First-principles data

Crystal, Space group, Case, Method, Result, observed
monoclinic FeV2O6, "C2/c, #15", -, r2SCAN+U, volumetric swelling on lithium uptake -2.7 %; V_avg for Li intercalation 2.75 V; average binding energy of interstitial Li 2.75 eV/atom; incorporated Li content x (atoms/f.u.) 1; energy above competing phases after full Li insertion 48 meV atom⁻¹, -
ScSbO4, P21/c, -, PBE, heat of formation -2.28 eV/atom, -
triclinic Se8IBr, "P1, #1", "scheme: MBD, parts: molecules", PBE+MBD, PBE+MBD volume per atom 28.89 Å³/atom; lattice energy from PBE with many-body dispersion 157.6 kJ mol⁻¹, -
orthorhombic NiBeSi, "Pnma, #62", -, r2SCAN, mass per unit volume 5.24 g/cm^3; atomisation energy per atom 4.66 eV/atom; density of states at the Fermi level 0.14 per eV per atom, -
triclinic CuNiO(SO4), "P-1, #2", -, r2SCAN+U, mass per unit volume 4.15 g/cm^3, -
orthorhombic HfNiBe, "Pnma, #62", -, r2SCAN, volume 13.2 Å³/atom, -
V3CoB4, Immm, -, PBE, calculated bandgap 0.00 eV, -
tetragonal K2ThCl6, "I4/m, #87", -, r2SCAN+rVV10, volume 30.6 Å³/atom, -
monoclinic OsCl5 (osmium(V) chloride), "C2/m, #12", -, r2SCAN, max. atomic moment 1.45 μB; saturation magnetic polarisation Js 0.00 T; energy gain of the FM state over the most stable alternative spin configuration -30 meV per magnetic atom, -
CaFeOSe, Cmc21, -, r2SCAN, max. atomic moment 3.03 μB; saturation magnetic polarisation Js 0.00 T; energy gain of the FM state over the most stable alternative spin configuration -122 meV per magnetic atom, "ordered moment 3.52 μB (for Fe, 5 K, powder neutron diffraction)"
tetragonal PdS (palladium(II) sulfide), "P42/mmc, #131", -, r2SCAN, magnetic moment per atom 0.00 Bohr magnetons per atom, -
Ba8PbGe3, Pm, -, HSE06, calculated minimum direct energy gap 0.31 eV, -